First-principles data

[r²SCAN] MoB2 (molybdenum diboride) (P6_3/mmc), +0.75% [1-100] uniaxial strain: cell volume per atom = 9 A^3/atom; vs measured: unstrained MoB2 (P6/mmm): volume = 8.36 Å³/atom (diffraction)
[GGA-PBE] In3Ga3NSb5 (Cm): ΔH_f = 0.0 eV per atom
[r²SCAN] TaMnCoAl (F-43m), +0.75% uniaxial strain along [110] (remark: doubtful: it includes the strain energy of another functional's geometry): ΔE vs. the undeformed cell = 2.407 meV/atom
[PET-MAD-S 1.6 (machine-learned potential)] β-quartz silica: cell volume per atom = 14 A^3/atom; vs measured: volume = 13.23 Å³/atom (diffraction)